Simulation summary

SrGa₂ (P6/mmm, #191), uniaxial strain ε = -3% along [11̄00]
functional: optB88-vdW
lowest optical phonon at the zone centre (negative if imaginary): 85.44 cm⁻¹

ordered Sn₀.₂₅Ge₀.₃₇₅Si₀.₃₇₅ (P3m1, #156), 2 GPa
functional: GFN1-xTB (tight binding)
lowest optical phonon at the zone centre (negative if imaginary): 22.74 cm⁻¹

PbGeC₂ (P4̄m2, #115), uniaxial strain ε = -2% along [110]
functional: PBE+D3
lowest optical phonon at the zone centre (negative if imaginary): 139.4 cm⁻¹

Pb2GaNbO6 (P4/mmm)
functional: SevenNet-l3i5 (machine-learned potential)
lowest optical phonon at the zone centre (negative if imaginary): -157.2 cm⁻¹

ScGa2N3 (Cm)
functional: PET-MAD-S 1.6 (machine-learned potential)
lowest optical phonon at the zone centre (negative if imaginary): 120.2 cm⁻¹

InBi (P4/nmm, #129), uniaxial [001] strain of +2.4%, laterally clamped
functional: PBE+D3(BJ)
lowest optical phonon at the zone centre (negative if imaginary): 49.25 cm⁻¹

ordered Hf₀.₅Zr₀.₅O₂ (P4̄m2, #115)
functional: optB86b-vdW
lowest optical phonon at the zone centre (negative if imaginary): 89.87 cm⁻¹

half-Heusler ThNiSn
functional: SevenNet-l3i5 (machine-learned potential)
lowest optical phonon at the zone centre (negative if imaginary): 119.5 cm⁻¹

Cd₂AsCl (R3̄m, #166)
functional: PET-OMat-S (machine-learned potential)
lowest optical phonon at the zone centre (negative if imaginary): -51.22 cm⁻¹

SmB5P (P4mm)
functional: SevenNet-0 (machine-learned potential)
lowest optical phonon at the zone centre (negative if imaginary): 78.98 cm⁻¹

CaCd₂As₂ (P3̄m1, #164)
functional: MACE-MPA-0 (machine-learned potential)
lowest optical phonon at the zone centre (negative if imaginary): 60.73 cm⁻¹

cubic PbTiO₃ (Pm3̄m, #221), 12 GPa
functional: DFT (PBE)
lowest optical phonon at the zone centre (negative if imaginary): -109.8 cm⁻¹
mean electronic relative permittivity: 8.427
long-wavelength refractive index (mean over directions): 2.903
birefringence (extraordinary less ordinary index): 0.000
measured: PbTiO3 (P4mm) at ambient pressure: electronic permittivity = 6.25, refractive index = 2.668 (ceramic, at 633 nm)

WS₂ (P6₃/mmc, #194), (0001)-plane biaxial strain: -1.2%
functional: PBE+D3(BJ)
lowest optical phonon at the zone centre (negative if imaginary): 30.67 cm⁻¹
mean electronic relative permittivity: 11.53
long-wavelength refractive index (mean over directions): 3.396
birefringence (extraordinary less ordinary index): -1.119
measured: WS2 (P63/mmc): size of the birefringence = 1.31 (roughly, optically negative, for light of 1,550 nm, by spectroscopic ellipsometry, on exfoliated multilayer flakes); unstrained WS2 (3R, R3m): electronic permittivity = 6.8 (along c, 77 K, derived from reflectance at 0.83 um, liquid-nitrogen temperature); unstrained WS2 (P63/mmc): refractive index = 3.75 (at 1550 nm, in the basal plane, spectroscopic ellipsometry)

ordered Sn₀.₅Ge₀.₅Te₂ (P3̄m1, #164)
functional: DFT (LDA)
lowest optical phonon at the zone centre (negative if imaginary): 49.37 cm⁻¹

SrCaAsCl (Pmmm, #47)
functional: DFT (r2SCAN)
lowest optical phonon at the zone centre (negative if imaginary): 50.38 cm⁻¹

trigonal Te, (0001)-plane biaxial strain: +2%
functional: PBE+D3(BJ)
lowest optical phonon at the zone centre (negative if imaginary): 82.79 cm⁻¹

B2 NiAl (Pm3̄m, #221), (111)-plane biaxial strain: -0.8%
functional: PET-OMat-S (machine-learned potential)
lowest optical phonon at the zone centre (negative if imaginary): 289.7 cm⁻¹

Sc₂Hf₂Al₃ (P6/mmm, #191)
functional: PET-MAD-S 1.6 (machine-learned potential)
lowest optical phonon at the zone centre (negative if imaginary): 89.16 cm⁻¹

scheelite ThGeO₄, (001)-plane biaxial strain: +0.75%
functional: DFT (r2SCAN)
lowest optical phonon at the zone centre (negative if imaginary): 112.3 cm⁻¹
mean electronic relative permittivity: 4.120
long-wavelength refractive index (mean over directions): 2.030
birefringence (extraordinary less ordinary index): -0.005
measured: unstrained ThGeO4 (I41/amd): refractive index = 1.954 (at 589 nm, along c, polarizing microscope)

HfCu₂Al (P4mm, #99)
functional: DFT (r2SCAN)
lowest optical phonon at the zone centre (negative if imaginary): 124.1 cm⁻¹

Pt₃PdSi₄ (Pm, #6)
functional: PET-OMAD-S (machine-learned potential)
lowest optical phonon at the zone centre (negative if imaginary): 33.93 cm⁻¹

ordered Hf₀.₃₇₅Zr₀.₁₂₅Ti₀.₅Si (Pm, #6)
functional: PET-OMat-S (machine-learned potential)
lowest optical phonon at the zone centre (negative if imaginary): 95.51 cm⁻¹

K2CdSe2O6 (R-3m)
functional: DFT (PBE)
lowest optical phonon at the zone centre (negative if imaginary): -51.45 cm⁻¹
mean electronic relative permittivity: 3.151
long-wavelength refractive index (mean over directions): 1.775
birefringence (extraordinary less ordinary index): -0.216

ordered Si₀.₅Ge₂.₅P₄ (Pm, #6)
functional: PET-OMat-S (machine-learned potential)
lowest optical phonon at the zone centre (negative if imaginary): -137.1 cm⁻¹